## trigonal Sn2WMoS8 (P3m1, No. 156), -1.5% uniaxial strain along [1-100]
r²SCAN0 results
remark: doubtful: the step to a band edge, which was taken from another method's bands, may not hold here
computed lowest direct band-gap energy E_dir: 2.327 eV

## orthorhombic TaHf2Cr4Mo (Pmmm, No. 47)
WC results
mean density of states in a window of roughly ±0.2 eV centred on EF: 1.141 states/eV per atom

## orthorhombic ordered Zr0.5Ti2.5S4 (Cmmm, No. 65)
MACE-MPA-0 (machine-learned potential) results
V/N: 16.9 A^3/atom

## triclinic C14H18Br2At2N2 (P-1, No. 2)
PBEsol results
remark: doubtful: the cell isn't fully relaxed
mh* (harmonic average over directions): 3.785 m0

## tetragonal Fe3PdNi12 (P4/mmm, No. 123)
HSE06 results
mean density of states in a window of roughly ±0.4 eV centred on EF: 0.275 states/eV per atom
spin polarization near EF: -38.26 %
maximum spin magnetic moment on a single atom: 3.534 μB

## monoclinic PdCu6Al7 (P2/m, No. 10)
vdW-DF results
remark: doubtful: it includes the strain energy of another functional's geometry
formation energy from the elements: -0.22 eV atom⁻¹

## orthorhombic TiTa2C (Cmmm, No. 65)
PBEsol results
softest optical mode frequency at q = 0 (negative if unstable): 109.1 cm^-1

## rhombohedral Al4V3C6 (R-3m, No. 166)
r2SCAN results
mean density of states in a window of roughly ±0.4 eV centred on EF: 0.337 states/eV per atom

## monoclinic ZrV3O8 (Cm, No. 8)
MACE-MPA-0 (machine-learned potential) results
softest optical mode frequency at q = 0 (negative if unstable): 104.0 cm^-1

## Mn2Rh3Ge (P63/mmc)
r2SCAN results
remark: not the ground state
density: 8.993 g/cm^3
mean nearest-neighbour distance: 2.533 angstrom
a-axis length: 5.319 angstrom
cell length c: 7.403 angstrom
⟨d⟩ from the Rh site to its 12 NNs: 2.751 angstrom

## W3ZrS7Se, two-dimensional (2D) nanosheet
HSE06 results
computed energy band gap: 0.00 eV

## tetragonal Mn2Pt10AsP (I4/mmm, No. 139), spins ferromagnetic
TPSS results
total magnetic moment per atom: 0.65 Bohr magnetons per atom

## rhombohedral GeCl3 (R-3, No. 148)
evGW0@r²SCAN results
remark: doubtful: the result may owe much to the strain of another method's geometry
optical reflectivity at a wavelength of 589 nm: 5.985 %
refractive index n (λ = 589 nm): 1.648
refractive index n (λ = 193 nm): 1.900
k at 193 nm: 0.000

## tetragonal Fe3Ir (P4/mmm, No. 123)
LDA results
mean density of states in a window of roughly ±0.2 eV centred on EF: 1.064 states/eV per atom
average Fermi velocity: 2.917 10⁵ m/s
spin polarization near EF: -2.45 %
maximum spin magnetic moment on a single atom: 2.471 μB

## Sr2GeO2S2 (C2/m)
HSE06 results
computed lowest direct band-gap energy E_dir: 3.462 eV

## triclinic C5H5N3O (P-1, No. 2), at 2 GPa
rVV10 results
V/N: 8.5 A^3/atom
observed: C5H5N3O (P-1) at ambient pressure: volume = 9.62 Å³/atom (122 K, diffraction)